[r2SCAN] ScPdB [Cmcm, #63]: mass per unit volume = 6.71 g/cm3, cohesive energy per atom = 5.60 eV/atom, DOS at E_F = 0.442 per eV per atom
[r2SCAN+rVV10] Bi2PoTe2 [C2/m]: magnetization M = 0.0 μB/atom
[the RPA on the volume (on r2SCAN's orbitals)] Re4OsC [P-6m2]: RPA equilibrium volume = 12.92 Å3/atom
[r2SCAN] CuAl2PN4 [Pnma, #62]: bulk modulus = 209 GPa
[r2SCAN] W3BC2 [P-6m2, #187]: bulk modulus = 365 GPa
[r2SCAN] TaOsSi [Pnma, #62]: elastic shear modulus = 125 GPa, Young's modulus = 326 GPa
[r2SCAN+U] MnTcO3 [R3c, #161]: calculated electronic band gap E_g with SOC included = 1.27 eV
[r2SCAN] InOsO4 [I41md, #109]: V/N = 12 Å3/atom
[r2SCAN] LaPtNbO6 [Pna21]: V/N = 13 Å3/atom
[r2SCAN] Nb5B3 [Pnma]: mass per unit volume = 7.87 g/cm3, energy above the convex hull of competing phases = 35 meV per atom, cohesive energy per atom = 6.98 eV/atom, DOS at E_F = 0.34 per eV per atom
[r2SCAN] HBO2 [P212121]: mass per unit volume = 2.64 g/cm3, energy above the convex hull of competing phases = 41 meV per atom, cohesive energy per atom = 5.52 eV/atom [expt.: HBO2 (cubic, P-43n): density = 2.486 g/cm³ (298 K)]
[r2SCAN+rVV10] RuTaO5 [P21/c, #14]: heat of formation = -2.0 eV/atom
[r2SCAN] KMn4As3 [P4/mmm]: V/N = 22 Å3/atom
[a learned potential, on a structure that the potential relaxed and DFT didn't] NiRuAs [P4/nmm, #129]: volume of the MLFF-optimized structure without DFT optimization = 12.94 Å3/atom, ΔE_f with both energy and relaxation from an ML potential instead of DFT = -0.200 eV/atom, ΔE_MLIP vs. competing phases (MLIP-relaxed, not DFT-relaxed) = 89 meV per atom
[r2SCAN] SrZnSn5 [I4/mmm, #139]: mass per unit volume = 6.15 g/cm3, energy above the convex hull of competing phases = 136 meV per atom, cohesive energy per atom = 2.93 eV/atom, DOS at E_F = 0.37 per eV per atom
[r2SCAN] ScTiTa2B8 [Pmmm, #47]: V/N = 9 Å3/atom
[r2SCAN] Mn4Ni3Cu8Au [P4mm, #99]: magnetization M = 0.0 μB/atom
[HSE06] CsRbSrSi4 [R3]: calculated lowest direct bandgap = 2.17 eV, calculated electronic band gap E_g with SOC included = 2.12 eV
[r2SCAN] YHfGe2N5 [Pnma]: heat of formation = -1.0 eV/atom
[r2SCAN] FeGe [F-43m], no spin: calculated lowest direct bandgap = 0.31 eV
[HSE06] KCuHfS3 [Cmcm, #63]: calculated lowest direct bandgap = 1.68 eV, calculated electronic band gap E_g with SOC included = 1.64 eV [expt.: band gap = 1.7 eV (powder, diffuse reflectance), optical gap = 1.7 eV (roughly, at an unstated temperature, by diffuse reflectance, on a powder)]
[HSE06] Al4GeO8 [P21/c, #14]: heat of formation = -2.8 eV/atom
[r2SCAN] (010)-oriented Fe2GeO5 surface [Pnnm, #58]: ionisation energy = 6.9 eV
[r2SCAN+rVV10] BiAs [Fm-3m]: heat of formation = 0.0 eV/atom
[r2SCAN] MoFe2 [Fd-3m, #227]: magnetization M = 1.8 μB/atom
[r2SCAN+U] NiIn3O6 [R-3] (remark: the magnetic order is undecided): magnetization M = 0.1 μB/atom
[r2SCAN+rVV10] RhZn3As3 [P21, #4]: heat of formation = -0.2 eV/atom
[PBEsol] Zr2VAl3 [P63/mmc, #194]: V/N = 17 Å3/atom
[r2SCAN] ZnGeSiO5 [P21, #4]: magnetization M = 0.0 μB/atom
[r2SCAN] (10-10)-oriented Mn3Si surface [P63/mmc, #194]: γ_surf = 1.6 J m-2
[r2SCAN+rVV10] La2Mg2Te5 [P42/nmc, #137]: V/N = 35 Å3/atom
[r2SCAN] ReCo2Ir [Cmcm, #63]: magnetization M = 0.0 μB/atom